Computed values

Calculations on LiRuF6 (P312) (+1.2% biaxial strain in the (0001) plane) with r²SCAN (remark: without LO-TO splitting) yield an ω_max(Γ) of 652 1/cm.

With PBEsol, we obtain for ZnBiS2I (C2/m) (remark: without LO-TO splitting) an ω_max(Γ) of 297 1/cm.

Calculations on LaRhSn3 (I4mm, No. 107) with r²SCAN (remark: without LO-TO splitting) yield an ω_max(Γ) of 227 1/cm.

With PBEsol, we obtain for Li2Ba2SbBi (P-6m2) (remark: without LO-TO splitting) an ω_max(Γ) of 331 1/cm.

With HSE06, we obtain for SrTaPt (P4/nmm, No. 129) (remark: without LO-TO splitting) an ω_max(Γ) of 186 1/cm.

Calculations on Ir2Si (Fm-3m, No. 225) with r²SCAN (remark: without LO-TO splitting) yield an ω_max(Γ) of 386 1/cm.

With SevenNet-0 (machine-learned potential), we obtain for Ca2ZnCd3Ga2Al2 (C2, No. 5) (shear strain of +2.25% between the [001] and [010] directions) (remark: without LO-TO splitting) an ω_max(Γ) of 242 1/cm.

With PET-OMAD-S (machine-learned potential), we obtain for La4Y2O9 (P3m1) (remark: without LO-TO splitting) an ω_max(Γ) of 514 1/cm.

With PBEsol, we obtain for CsC2O2 (C2/m, No. 12) (+2.4% strain applied along the [010] axis) (remark: without LO-TO splitting) an ω_max(Γ) of 1773 1/cm.

With PBEsol, we obtain for LaNbO4 (C2/m) (remark: without LO-TO splitting) an ω_max(Γ) of 798 1/cm. Experimentally, LaNbO4 (monoclinic fergusonite, C2/c) has a highest zone-centre phonon of 803.4 cm⁻¹ (powder, 300 K, Raman spectroscopy).

With PET-MAD-S 1.6 (machine-learned potential), we obtain for MgTiAu2 (P6_3/mmc, No. 194) (remark: without LO-TO splitting) an ω_max(Γ) of 313 1/cm.

Calculations on K2PtP2 (Cmcm) with MACE-MPA-0+D3(BJ) (machine-learned potential) (remark: doubtful: it relaxed to a cell whose proportions differ from the given one's by over 8%; without LO-TO splitting) yield an ω_max(Γ) of 430 1/cm.

With PBEsol, we obtain for Zr3AuZn2 (P4mm) (remark: without LO-TO splitting) an ω_max(Γ) of 217 1/cm.

Calculations on MgSc2ZrN4 (I-42m, No. 121) with r²SCAN (remark: without LO-TO splitting) yield an ω_max(Γ) of 695 1/cm.

Calculations on Ba2SrSc (P4mm) with r2SCAN+SOC (remark: without LO-TO splitting) yield an ω_max(Γ) of 146 1/cm.

Calculations on GaAsTe2 (R-3m, No. 166) with PET-OMat-S (machine-learned potential) (remark: without LO-TO splitting) yield an ω_max(Γ) of 145 1/cm.

Calculations on wurtz-stannite Ag2CdSiS4 with PET-OMAD-S+D3(BJ) (machine-learned potential) (remark: without LO-TO splitting) yield an ω_max(Γ) of 530 1/cm.

Calculations on Sn2SiC (P3m1, No. 156) (-1% strain applied along the [0001] axis) with HSE06 (remark: without LO-TO splitting) yield an ω_max(Γ) of 567 1/cm.

Calculations on Si4GeSn3 (P2, No. 3) (+2.4% strain applied along the [001] axis) with GFN1-xTB (tight binding) (remark: without LO-TO splitting) yield an ω_max(Γ) of 447 1/cm.

Calculations on Cs2RbPF6 (Fm-3m, No. 225) with SOGGA (remark: without LO-TO splitting) yield an ω_max(Γ) of 473 1/cm.

With PBEsol, we obtain for Cd5HgS4Te2 (P3m1, No. 156) (remark: without LO-TO splitting) an ω_max(Γ) of 287 1/cm.

Calculations on C16 Zr2Ni (+0.75% strain applied along the [110] axis) with r²SCAN (remark: without LO-TO splitting) yield an ω_max(Γ) of 208 1/cm.

With PBEsol, we obtain for Cs2SnCl2I2 (I4/mmm) (remark: without LO-TO splitting) an ω_max(Γ) of 112 1/cm.

With LDA, we obtain for inverse perovskite Ti3InN (-1% (001) biaxial strain) (remark: without LO-TO splitting) an ω_max(Γ) of 647 1/cm.